Simulation summary

| Compound | Space group | Case | measured | Theory | Remark | Result |
|---|---|---|---|---|---|---|
| AsPS3 | P1 | - | - | r²SCAN+D4 | without LO-TO splitting | top zone-centre optical mode 473 cm⁻¹ |
| BaInSn2 | P4/mmm | - | - | r²SCAN | - | calculated band gap 0.00 eV |
| AgO | P4_2/mmc | - | - | GGA-PBEsol | - | magnetization M 0.00 μB per atom |
| TiOF2 | I4cm | - | - | HSE | - | calculated min. direct gap 4.99 eV |
| La3TiBi5 | P63/mcm | - | volume 29.26 Å³/atom (293 K, diffraction) | PBEsol, at 300 K with vibrations | - | PBEsol volume at 300 K including vibrational effects 29.05 Å3/atom |
| Ba4TlGa | P4/mmm | - | - | r²SCAN | - | density ρ 4.94 g/cm^3; cohesive energy of the solid 2.53 eV per atom |
| Nb4BCS2 | P-3m1 | - | - | r²SCAN | - | density ρ 6.79 g/cm^3; energy relative to competing phases 9 meV atom⁻¹; cohesive energy of the solid 6.66 eV per atom; electronic density of states at the Fermi level N(E_F) 0.37 per eV per atom |
| KLiBe2F6 | I4 | - | - | r²SCAN | - | density ρ 2.07 g/cm^3; energy relative to competing phases 20 meV atom⁻¹; cohesive energy of the solid 4.90 eV per atom |
| RbIrSeS | P3m1 | temperature: 300 | - | GGA-PBEsol | - | lattice thermal conductivity along the most conductive direction at 300 K from the Boltzmann transport equation with PBEsol 13.56 W/m-K; lowest directional lattice thermal conductivity at 300 K (PBEsol) 2.81 W/m-K; PBEsol lattice thermal conductivity anisotropy κ_max/κ_min at 300 K 4.8; PBEsol-BTE mean phonon thermal conductivity at 300 K neglecting phonon-isotope scattering 10.19 W/m-K; mean frequency-normalised phonon broadening at 300 K from Boltzmann transport with the PBEsol functional 0.6 %; PBEsol BTE phonon MFP at 50% thermal conductivity accumulation at 300 K 35.3 nm |
| NaCa4Pb13Sb2 | P4/m | - | - | r²SCAN, from the optical spectrum | - | plasma frequency of the Drude term 4.22 eV |
| Ti5Se4 | I4/m | - | - | r²SCAN | - | hyperbolic bandwidth 0.00 eV; chroma 8; lightness index L* 74; a* (CIE 1976 L*a*b*) -3; b* 8; lowest principal plasma energy 2.29 eV |
| Sn3S2Br2 | C2/m | - | - | r²SCAN+rVV10 | without LO-TO splitting | top zone-centre optical mode 266 cm⁻¹ |
| SbI3Cl8 | P-1 | - | - | r²SCAN+rVV10 | - | hole effective mass in the heaviest direction 10.04 m_e; VB1–VB2 splitting at the VBM 0.56 eV; smallest vertical gap to the next band up among states near the conduction band edge 0.54 eV; smallest energy separation to the next band among states near the valence band maximum 0.26 eV; average effective mass of the heavier carrier 3.37 m_e |
| L12 YPt3 | Pm-3m | - | - | r²SCAN | - | solar absorptance α_s (flat surface) 44 %; localised surface plasmon Q factor (−ε_1/ε_2) for 633 nm light 0.00; R(633 nm) 50 %; T_vis (daylight, 10 nm thick film) 12 %; difference in %R between polarizations (λ = 633 nm) 0 points; average interband ε_2 from 800 to 2500 nm 15.6 |
| Heusler Cu2ZrAl | Fm-3m | - | - | r²SCAN, for the best-conducting or the mean polarisation | - | photon energy at which the imaginary part of the interband dielectric function reaches 1 (highest-conductivity polarization or polarization average) 0.58 eV |
| KAlO2 | Pbca | - | - | r²SCAN | - | calculated band gap 4.92 eV |
| RbBe2F5 | P321 | - | RbBe2F5 (phase not stated): refractive index 1.332 (mean index) | r²SCAN, of the electrons alone, at long wavelengths | - | n 1.346; optical birefringence 0.008 |
| TiAuAl | P6_3/mmc | - | - | r²SCAN | - | formation enthalpy -0.55 eV per atom |
| CaGdOsH6 | F-43m | element: H | - | a learned potential, harmonic, on a structure that the potential relaxed and DFT didn't | - | MLIP-predicted lowest ω_opt(Γ) (< 0 if imaginary) 123 cm⁻¹; highest Γ-point phonon frequency without LO-TO splitting (machine-learning potential) 1836 cm⁻¹; MLIP-predicted frequency of the softest cell-doubling mode (negative for an unstable mode) 73 cm⁻¹; largest imaginary phonon frequency from a machine-learning potential (given as negative, 0 if none) 0 cm⁻¹; maximum phonon frequency (machine-learning potential) 1836 cm⁻¹; mean phonon frequency ⟨ω⟩ (MLIP) 765 cm⁻¹ |
| LaThSb2 | R-3m | - | - | r²SCAN+rVV10 | - | mean atomic volume 33.3 Å3/atom |
| LaRhH3 | Pm-3m | - | - | phonons alone in PBEsol, at 300 K | - | electron mean free path at 300 K 6.7 nm |
| Cs3RhClF5 | Cm | - | - | r²SCAN+rVV10 | - | mean atomic volume 23.0 Å3/atom |
| Sr2H2IBr | P4/nmm | - | - | r²SCAN+rVV10 | - | formation enthalpy -1.50 eV per atom |
| NaLi3B4O8 | P1 | - | - | HSE | - | calculated band gap 6.79 eV |
| Hf2TcOs | Fm-3m | - | - | r²SCAN | - | r2SCAN electron-phonon resistivity at 300 K in the lowest-resistivity direction 8.56 μΩ cm; resistivity ratio of the least conductive to the most conductive direction at the r2SCAN level 1; Ziman resistivity ρ_e-ph at T = 77 K (r²SCAN) 1.21 μΩ cm; r2SCAN relative temperature coefficient of the electron-phonon resistivity, d(ln ρ)/dT, at 300 K 0.36 % per K; Drude scattering time τ at 300 K 15.2 fs; plasma energy ħω_p (r2SCAN) 6.13 eV |
| TlF | F-43m | - | TlF (Pbcm): cohesive energy 582 kJ/mol (heats of formation); TlF (orthorhombic, Pbcm): density 8.36 g/cm³ | r²SCAN+rVV10 | - | density ρ 6.98 g/cm^3; energy relative to competing phases 172 meV atom⁻¹; cohesive energy of the solid 3.34 eV per atom |
| NiHfS2 | P3m1 | - | - | r²SCAN | without LO-TO splitting | top zone-centre optical mode 368 cm⁻¹ |
| (H3O)NO3 | R3 | - | (H3O)NO3 (Pna21): volume 9.20 Å³/atom (diffraction) | optB86b-vdW | - | mean atomic volume 9.3 Å3/atom |
| LiSeH | P4_1 | - | - | r²SCAN+rVV10 | - | formation enthalpy -0.73 eV per atom |
| NbFeB3 | Cmcm | - | - | GGA-PBEsol | - | mean atomic volume 8.6 Å3/atom |
| ZrO(C4O4) | P4/m | - | - | r²SCAN+rVV10 | without LO-TO splitting | top zone-centre optical mode 1872 cm⁻¹ |
| K3Tl3As2 | Cmmm | - | - | r²SCAN | - | magnetization M 0.00 μB per atom |